DFT results

DFT-PBEsol run on MnFePtNi9 (space group Amm2) finished: magnetic moment = 0.96 μ_B/atom
DFT (LDA) run on Al2NAs (space group Pmn21) finished: cell volume per atom = 15.0 Å³/atom
PBE0@PBE run on 3R-WS2 (space group R3m) finished: calculated lowest direct bandgap = 3.039 eV [experiment: smallest direct gap 2.06 eV (3R, 77 K, A exciton transition energy, exciton binding not added)]
DFT-PBEsol run on Lu2GaAlS5O (space group Cm), keeping the In2GaAlS5O lattice (remark: doubtful) finished: average electron effective mass = 0.38 m_e
DFT-PBEsol run on Ga2PBr (space group P4/mmm) finished: cell volume per atom = 19.5 Å³/atom
r2SCAN+rVV10 run on ordered PtS0.5Se1.5 (space group P21/m) finished: electronic DOS in a window of about ±0.4 eV centered on the Fermi energy = 0.179 states/eV per atom
PBEsol+U run on geikielite (MgTiO3) (space group R-3) (remark: doubtful) finished: directionally averaged hole effective mass (harmonic mean) = 2.301 m_e
DFT-PBE run on NiSnNb2O8 (space group C2/m), (001)-plane biaxial strain: -1% finished: a-axis lattice constant = 8.812 Å, cell parameter along the b axis = 5.862 Å, c = 6.436 Å, mass density = 4.908 g/cm^3, mean NN distance = 1.878 Å, shortest O–neighbor distance in the first coordination shell = 1.778 Å
DFT-PBE run on Mn2Co3Ni3 (space group P-4m2), +1% strain applied along the [001] axis (remark: doubtful) finished: magnetic moment = 1.29 μ_B/atom
DFT-PBE run on ordered Si0.125Ge0.875 (space group Amm2) finished: longest Ge bond length in the first coordination shell = 2.498 Å
HSE06@PBE run on Na2ZnSe2 (space group P21/c), on the lattice of Na2ZnS2 finished: calculated band gap = 2.87 eV [experiment: unstrained Na2ZnSe2 (Ibam): band gap 2.9 eV (powder, diffuse reflectance)]
DFT-PBEsol run on GaP (gallium monophosphide), (110)-plane biaxial strain: +2% finished: calculated lowest direct bandgap = 1.400 eV [experiment: unstrained GaP (zincblende, F-43m): smallest direct gap 2.78 eV (300 K, at zone centre)]
PBE+D3(BJ) run on WTi2ReS8 (space group P-6m2), (0001)-plane biaxial strain: +1.6% finished: average in-plane normal stress (+ tensile, − compressive) = 3.371 GPa
DFT-HSE06 run on ordered InP0.375As0.625 (space group Pm), ordered, space group Pm, 42% unlike pairs finished: calculated lowest direct bandgap = 0.717 eV
DFT-PBE run on ScGaAl2N4 (space group P3m1), (0001)-plane biaxial strain: -1.5% finished: calculated lowest direct bandgap = 3.034 eV
HSE06@PBE run on NaCl (common salt) finished: calculated band gap = 6.47 eV [experiment: band gap 8.5 eV (NaCl structure, approximate value)]